Calculated properties

Task: estimate the r²SCAN+rVV10 result for orthorhombic PtIrSbTe₂ (space group Pna2₁).
Answer: magnetization M 0.00 μB/atom

Q: What does r²SCAN+U give for cubic FeF₃ (space group Fd-3m)?
A: The magnetization M is 0.00 μB/atom.

Q: What does r²SCAN+U give for rhombohedral IrBO₃ (space group R-3c)?
A: The magnetization M is 0.00 μB/atom.

Q: What does DFT-r2SCAN give for orthorhombic TiIrAl (space group Pnma)?
A: The magnetization M is 0.00 μB/atom.

Task: estimate the r²SCAN+U result for hexagonal RaVO₃ (space group P6₃/mmc).
Answer: magnetization M 0.00 μB/atom

Q: What does r²SCAN+rVV10 give for K2Au3Sb2 (space group P3m1)?
A: The magnetization M is 0.00 μB/atom.

Task: estimate the DFT-r2SCAN result for hexagonal TlLuSe₂ (space group P6₃/mmc).
Answer: magnetization M 0.00 μB/atom

Q: What does DFT-r2SCAN give for Hf2Ni9Be8 (space group R-3m)?
A: The magnetization M is 0.00 μB/atom.

Q: What does DFT-PBE give for Mg2ScAlO5 (space group P63mc)?
A: The magnetization M is 0.00 μB/atom.

Task: estimate the r²SCAN+rVV10 result for rhombohedral Li₂SrCaH₆ (space group R32).
Answer: magnetization M 0.00 μB/atom

Task: estimate the r²SCAN+rVV10 result for hexagonal Li₄NbS₂Cl₃ (space group P-6m2).
Answer: magnetization M 0.00 μB/atom

Q: What does DFT-PBE give for half-Heusler NbCoSn?
A: The magnetization M is 0.00 μB/atom.

Task: estimate the DFT-PBE result for La2VTe4 (space group Pbam).
Answer: magnetization M 0.00 μB/atom

Experimentally, CrSiTe3 (R-3) has a saturation moment per atom of 0.572 μB (single crystal, 2 K, SQUID magnetometry).
Task: estimate the r²SCAN+rVV10 result for rhombohedral CrSiTe₃ (space group R-3).
Answer: magnetization M 0.60 μB/atom

Task: estimate the DFT-PBE result for β-B₂O₃.
Answer: magnetization M 0.00 μB/atom

Task: estimate the r²SCAN+U result for CrOF (space group P42/m).
Answer: magnetization M 1.00 μB/atom

Q: What does DFT-r2SCAN give for monoclinic Ca₂Zn₂SiN₄ (space group C2/m)?
A: The magnetization M is 0.00 μB/atom.

When YCo2 (amorphous) is measured, the saturation moment per atom is 1.07 μB (per Co atom, extrapolated to 0 K).
Q: What does DFT-r2SCAN give for C15 YCo₂?
A: The magnetization M is 0.68 μB/atom.

Q: What does DFT-r2SCAN give for monoclinic LiNiPd₂ (space group P2/m)?
A: The magnetization M is 0.00 μB/atom.

Q: What does r²SCAN+rVV10 give for monoclinic Gd(OH)Se (space group P2₁/m)?
A: The magnetization M is 0.00 μB/atom.

Q: What does DFT-r2SCAN give for cubic Cs₂AgTcBr₆ (space group Fm-3m)?
A: The magnetization M is 0.40 μB/atom.

Q: What does DFT-r2SCAN give for tetragonal MnFeRhP (space group I-4)?
A: The magnetization M is 1.60 μB/atom.

Q: What does DFT-r2SCAN give for K2Nb2MoO9 (space group Pm)?
A: The magnetization M is 0.00 μB/atom.

Task: estimate the DFT-r2SCAN result for Li2CaBeN2 (space group Pnnm).
Answer: magnetization M 0.00 μB/atom